| crystal | symmetry | case | method | result | experimental value |
|---|---|---|---|---|---|
| ZrO(SO4) | #119 | temperature: 300 | self-consistent phonons (a learned potential corrected by r2SCAN, on DFT's structure as the potential relaxed it when warm) | lowest static frequency in the superlattice at 300 K by SCPH in a potential corrected to r2SCAN 35 cm⁻¹; static frequency of the softest mode that doubles the cell at 300 K by SCPH in a potential corrected to r2SCAN 59 cm⁻¹; static frequency of the lowest optical mode at Γ at 300 K by SCPH in a potential corrected to r2SCAN 35 cm⁻¹; anharmonicity σ at 300 K by SCPH in a potential corrected to r2SCAN 0.22; volume at 300 K by SCPH in a potential corrected to r2SCAN 12.78 Å³ per atom; vibrational free energy at 300 K by SCPH in a potential corrected to r2SCAN 64.5 meV per atom | - |
| ZnAl2SnAs4 | #82 | temperature: 300 | self-consistent phonons (a learned potential corrected by r2SCAN, on DFT's structure as the potential relaxed it when warm) | lowest static frequency in the superlattice at 300 K by SCPH in a potential corrected to r2SCAN 43 cm⁻¹; static frequency of the softest mode that doubles the cell at 300 K by SCPH in a potential corrected to r2SCAN 57 cm⁻¹; static frequency of the lowest optical mode at Γ at 300 K by SCPH in a potential corrected to r2SCAN 77 cm⁻¹; static frequency of the lowest optical mode at Γ, if it's polar, at 300 K by SCPH in a potential corrected to r2SCAN 77 cm⁻¹; anharmonicity σ at 300 K by SCPH in a potential corrected to r2SCAN 0.18; volume at 300 K by SCPH in a potential corrected to r2SCAN 24.18 Å³ per atom | - |
| Ba3TaCuAs4 | #11 | temperature: 300 | self-consistent phonons (a learned potential corrected by r2SCAN, on DFT's structure as the potential relaxed it when warm) | lowest static frequency in the superlattice at 300 K by SCPH in a potential corrected to r2SCAN 22 cm⁻¹; static frequency of the softest mode that doubles the cell at 300 K by SCPH in a potential corrected to r2SCAN 22 cm⁻¹; static frequency of the lowest optical mode at Γ at 300 K by SCPH in a potential corrected to r2SCAN 36 cm⁻¹; anharmonicity σ at 300 K by SCPH in a potential corrected to r2SCAN 0.21; volume at 300 K by SCPH in a potential corrected to r2SCAN 31.19 Å³ per atom; vibrational free energy at 300 K by SCPH in a potential corrected to r2SCAN -53.2 meV per atom | - |
| CsYO2 | #194 | temperature: 300 | self-consistent phonons (a learned potential corrected by r2SCAN, on DFT's structure as the potential relaxed it when warm) | lowest static frequency in the superlattice at 300 K by SCPH in a potential corrected to r2SCAN 23 cm⁻¹; static frequency of the softest mode that doubles the cell at 300 K by SCPH in a potential corrected to r2SCAN 23 cm⁻¹; static frequency of the lowest optical mode at Γ at 300 K by SCPH in a potential corrected to r2SCAN 43 cm⁻¹; anharmonicity σ at 300 K by SCPH in a potential corrected to r2SCAN 0.23; volume at 300 K by SCPH in a potential corrected to r2SCAN 18.73 Å³ per atom; vibrational free energy at 300 K by SCPH in a potential corrected to r2SCAN -0.1 meV per atom | - |
| SnSi4 | #62 | temperature: 300 | self-consistent phonons (a learned potential corrected by r2SCAN+rVV10, on DFT's structure as the potential relaxed it when warm) | lowest static frequency in the superlattice at 300 K by SCPH in a potential corrected to r2SCAN 28 cm⁻¹; static frequency of the softest mode that doubles the cell at 300 K by SCPH in a potential corrected to r2SCAN 28 cm⁻¹; static frequency of the lowest optical mode at Γ at 300 K by SCPH in a potential corrected to r2SCAN 48 cm⁻¹; anharmonicity σ at 300 K by SCPH in a potential corrected to r2SCAN+rVV10 0.16; volume at 300 K by SCPH in a potential corrected to r2SCAN 22.68 Å³ per atom; vibrational free energy at 300 K by SCPH in a potential corrected to r2SCAN 18.4 meV per atom | - |
| antifluorite Na2Se | #225 | temperature: 300 | self-consistent phonons (a learned potential corrected by r2SCAN, on DFT's structure as the potential relaxed it when warm) | lowest static frequency in the superlattice at 300 K by SCPH in a potential corrected to r2SCAN 47 cm⁻¹; static frequency of the softest mode that doubles the cell at 300 K by SCPH in a potential corrected to r2SCAN 67 cm⁻¹; static frequency of the lowest optical mode at Γ at 300 K by SCPH in a potential corrected to r2SCAN 151 cm⁻¹; static frequency of the lowest optical mode at Γ, if it's polar, at 300 K by SCPH in a potential corrected to r2SCAN 151 cm⁻¹; anharmonicity σ at 300 K by SCPH in a potential corrected to r2SCAN 0.30; volume at 300 K by SCPH in a potential corrected to r2SCAN 26.66 Å³ per atom | volume 26.31 Å³/atom (diffraction) |
| Ba2OF2 | #164 | temperature: 300 | self-consistent phonons (a learned potential corrected by r2SCAN, on DFT's structure as the potential relaxed it when warm) | lowest static frequency in the superlattice at 300 K by SCPH in a potential corrected to r2SCAN 26 cm⁻¹; static frequency of the softest mode that doubles the cell at 300 K by SCPH in a potential corrected to r2SCAN 48 cm⁻¹; static frequency of the lowest optical mode at Γ at 300 K by SCPH in a potential corrected to r2SCAN 67 cm⁻¹; anharmonicity σ at 300 K by SCPH in a potential corrected to r2SCAN 0.29; volume at 300 K by SCPH in a potential corrected to r2SCAN 20.61 Å³ per atom; vibrational free energy at 300 K by SCPH in a potential corrected to r2SCAN -21.3 meV per atom | - |
| rocksalt TlCl | - | temperature: 300 | self-consistent phonons (a learned potential corrected by r2SCAN+rVV10, on DFT's structure as the potential relaxed it when warm) | lowest static frequency in the superlattice at 300 K by SCPH in a potential corrected to r2SCAN 9 cm⁻¹; static frequency of the softest mode that doubles the cell at 300 K by SCPH in a potential corrected to r2SCAN 10 cm⁻¹; static frequency of the lowest optical mode at Γ at 300 K by SCPH in a potential corrected to r2SCAN 78 cm⁻¹; static frequency of the lowest optical mode at Γ, if it's polar, at 300 K by SCPH in a potential corrected to r2SCAN 78 cm⁻¹; anharmonicity σ at 300 K by SCPH as relaxed by a learned potential corrected to r2SCAN+rVV10 0.46; vibrational free energy at 300 K by SCPH in a potential corrected to r2SCAN -97.4 meV per atom | - |
| CaWO4 | I41/a | temperature: 300 | self-consistent phonons (a learned potential corrected by r2SCAN, on DFT's structure as the potential relaxed it when warm) | lowest static frequency in the superlattice at 300 K by SCPH in a potential corrected to r2SCAN 53 cm⁻¹; static frequency of the softest mode that doubles the cell at 300 K by SCPH in a potential corrected to r2SCAN 53 cm⁻¹; static frequency of the lowest optical mode at Γ at 300 K by SCPH in a potential corrected to r2SCAN 86 cm⁻¹; anharmonicity σ at 300 K by SCPH in a potential corrected to r2SCAN 0.19; volume at 300 K by SCPH in a potential corrected to r2SCAN 13.17 Å³ per atom; vibrational free energy at 300 K by SCPH in a potential corrected to r2SCAN 40.0 meV per atom | volume 13.03 Å³/atom (diffraction) |
| GeSi9 | #119 | temperature: 300 | self-consistent phonons (a learned potential corrected by r2SCAN, on DFT's structure as the potential relaxed it when warm) | lowest static frequency in the superlattice at 300 K by SCPH in a potential corrected to r2SCAN 33 cm⁻¹; static frequency of the softest mode that doubles the cell at 300 K by SCPH in a potential corrected to r2SCAN 58 cm⁻¹; static frequency of the lowest optical mode at Γ at 300 K by SCPH in a potential corrected to r2SCAN 98 cm⁻¹; static frequency of the lowest optical mode at Γ, if it's polar, at 300 K by SCPH in a potential corrected to r2SCAN 98 cm⁻¹; anharmonicity σ at 300 K by SCPH in a potential corrected to r2SCAN 0.15; volume at 300 K by SCPH in a potential corrected to r2SCAN 20.51 Å³ per atom | - |
| BaAlSiH | P3m1 | temperature: 300 | self-consistent phonons (a learned potential corrected by r2SCAN, on DFT's structure as the potential relaxed it when warm) | lowest static frequency in the superlattice at 300 K by SCPH in a potential corrected to r2SCAN 46 cm⁻¹; static frequency of the softest mode that doubles the cell at 300 K by SCPH in a potential corrected to r2SCAN 72 cm⁻¹; static frequency of the lowest optical mode at Γ at 300 K by SCPH in a potential corrected to r2SCAN 136 cm⁻¹; static frequency of the lowest optical mode at Γ, if it's polar, at 300 K by SCPH in a potential corrected to r2SCAN 136 cm⁻¹; anharmonicity σ at 300 K by SCPH in a potential corrected to r2SCAN 0.31; vibrational free energy at 300 K by SCPH in a potential corrected to r2SCAN 37.1 meV per atom | - |
| BaZnPF | #129 | temperature: 300 | self-consistent phonons (a learned potential corrected by r2SCAN, on DFT's structure as the potential relaxed it when warm) | lowest static frequency in the superlattice at 300 K by SCPH in a potential corrected to r2SCAN 43 cm⁻¹; static frequency of the softest mode that doubles the cell at 300 K by SCPH in a potential corrected to r2SCAN 43 cm⁻¹; static frequency of the lowest optical mode at Γ at 300 K by SCPH in a potential corrected to r2SCAN 70 cm⁻¹; static frequency of the lowest optical mode at Γ, if it's polar, at 300 K by SCPH in a potential corrected to r2SCAN 70 cm⁻¹; anharmonicity σ at 300 K by SCPH in a potential corrected to r2SCAN 0.26; volume at 300 K by SCPH in a potential corrected to r2SCAN 20.66 Å³ per atom | volume 20.42 Å³/atom (293 K, diffraction) |